Formula; Symmetry; Case; Method; Result; lab value
TaO2F; P42/mmc; -2.4% biaxial strain in the (100) plane; HSE06@PBE; computed direct band gap 4.476 eV; unstrained TaO2F (perovskite-type with empty A site, Pm-3m): band gap 4.1 eV (powder, diffuse reflectance)
L12 MnPd3; Pm-3m, No. 221; -; WC; magnetic moment 1.11 μB/atom; -